Calculated properties

formula & space group & system & theory & remark & result & measured \\
\hline
InS4Sc8 & I4/m & (101) surface, 10.3 Å film & BLYP & doubtful: it includes the strain energy of another functional's geometry & γ_surf 1.00 J m⁻² & - \\
AgAu2Ca4Pd & R-3m & neutral Ag vacancy defect, 32-atom cell, from the pure elements & DFT-HSE06 & doubtful: it includes the strain energy of another functional's geometry & ΔE_f 0.38 eV & - \\
LaRu2Ga2B & P4/mmm & neutral Ga-on-B antisite, 24-atom cell & MS-B86bl & - & mean density of states in a window of roughly ±0.4 eV centred on E_F 0.317 states/eV per atom & - \\
Ag3Mg2Sc2Zn & P-4m2 & - & PET-MAD-S 1.6 (machine-learned potential) & - & E_form -0.28 eV atom⁻¹ & - \\
AlGa4Rh & I4/mcm & - & DFT (LDA) & - & mean density of states in a window of roughly ±0.4 eV centred on E_F 0.351 states/eV per atom & - \\
AlIn2O6V & R3 & vanadium-site Mn, 1 in 4 & DFT-r2SCAN & - & ΔE_sub 1.63 eV & - \\
Co5MoTi6 & Immm & - & MACE-MPA-0 (machine-learned potential) & - & E_form -0.36 eV atom⁻¹ & - \\
Ga3Al3PSb5 & Pmm2 & Sn substituting for Sb (site 4 of 5), 1 in 10 & DFT-PBEsol & - & ΔE_sub 0.76 eV & - \\
NbW2S3Te3 & Cm & neutral W vacancy (10-fold site), 27-atom cell & r2SCAN+rVV10 & - & displacement d_max of the most displaced host atom 0.154 angstrom & - \\
AsCsH & C2/m & (010) surface, 8.5 Å film & DFT (LDA) & doubtful: it includes the strain energy of another functional's geometry & γ_surf 0.49 J m⁻² & - \\
PbSnSSe & Cm & As substituting for S (site 1 of 2), 1 in 9 & DFT-r2SCAN & doubtful: the cells may differ in a second way, such as a distortion that only some of them made, so their differences needn't come from the stated change & unit cell dimension a 7.333 angstrom; lattice constant b 12.65 angstrom; c-axis lattice parameter 7.501 angstrom; change in average atomic volume -1.946 % & - \\
INaNiO6 & P312 & (11-20) surface, 7.4 Å film & DFT-r2SCAN & - & CBM depth below vacuum 6.32 eV & - \\
ordered K2.5Li0.5Sb & R-3m & (10-10) surface, 8.6 Å film & DFT-r2SCAN & - & E_vac − E_F 2.47 eV & - \\
AgSn4Sb5 & I4/mmm & (001) surface, 15.0 Å film & DFT-HSE06 & doubtful: it includes the strain energy of another functional's geometry & γ_surf 0.24 J m⁻² & - \\
IrO2 & P42/mnm & Ca substituting for Ir, 1 in 8 & PET-OMat-S (machine-learned potential) & - & ΔE_sub -3.63 eV & - \\
MoSe6V2 & C2/m & 2D slab, 2 layers & rVV10 & - & E_vac − E_F 5.33 eV & - \\
theta-TaN & P-6m2 & - & DFT-PBEsol & - & K_0 364 GPa & bulk modulus 351 GPa (powder, in situ high-pressure X-ray diffraction) \\
CdPb3SSe3 & Cm & (010) surface, 8.4 Å film & DFT-PBEsol & - & CBM depth below vacuum 3.49 eV & - \\
P2ScZr & P4/mmm & (110) surface, 10.5 Å film & HSE12s & doubtful: it includes the strain energy of another functional's geometry & γ_surf 0.79 J m⁻² & - \\
baddeleyite titanium dioxide & - & - & PBEsol+DMFT & - & largest long-lived d-shell local moment in the paramagnetic state 0.000 μB; largest instantaneous d-electron local moment 1.163 μB & - \\
Ga2GeNa2S6 & Fdd2 & - & DFT-HSE06 & - & unit cell dimension a 12.56 angstrom; lattice constant b 22.75 angstrom; c-axis lattice parameter 7.413 angstrom & a = 12.405, b = 22.73, c = 7.274 Å (single crystal, 293 K, single-crystal X-ray diffraction, on the paper's own axes) \\
O4VW & I41md & - & WC & doubtful: it includes the strain energy of another functional's geometry & alloy formation enthalpy from the P42/mnm parent compounds VO2 and WO2 -40.61 meV atom⁻¹ & - \\
CaBe2Ge2-type Ir2Si2Tb & - & (100) surface, 6.1 Å film & DFT-HSE06 & - & E_vac − E_F 4.17 eV & - \\
C2Cr3MoNb & Cm & - & PET-OMat-S (machine-learned potential) & - & isotropic shear modulus μ (Hill approximation) 112.0 GPa; polycrystalline Young's modulus (Hill) 296.9 GPa; Γ-point frequency of the computational cell's topmost phonon branch 587.2 cm^-1; alloy formation enthalpy from the C2/m parent compounds Mo2Cr3C2 and Nb2Cr3C2 8.324 meV atom⁻¹; ν (Hill average) 0.325; polycrystalline longitudinal sound velocity 7.320 km/s & - \\